At the r2SCAN meta-GGA level, NdRuSi (P4/nmm) shows a mass density of 7.36 g cm⁻³, a ΔE vs. competing phases of -33 meV atom⁻¹ and a DOS at EF of 0.68 per eV per atom.
According to HSE06 hybrid DFT, Rb₂PdS₂ (#71) has a calculated lowest direct bandgap of 2.84 eV.
According to r2SCAN meta-GGA, Cs₂Pd₂Pt (#156) has a formation energy per atom of -0.1 eV/atom.
According to r2SCAN meta-GGA, Pt₄PbAs₄P₂ (#9) has a calculated energy gap of 0.0 eV.
At the r2SCAN meta-GGA level, SrCa(O₂)₂ (#5) shows a formation energy per atom of -2.1 eV/atom.
According to r2SCAN+rVV10, ThOI₂ (#194) has a V/N of 29 A^3/atom.
According to r2SCAN meta-GGA, Ag2WS4 (I-42m) has a mass density of 4.91 g cm⁻³, a ΔE vs. competing phases of 63 meV atom⁻¹ and an atomization energy per atom of 4.03 eV/atom.
Experimentally, PbWO4 (I41/a) has a volume of 15.28 Å³/atom (diffraction). According to r2SCAN meta-GGA, scheelite-type PbWO4 (I41/a) has a V/N of 15 A^3/atom.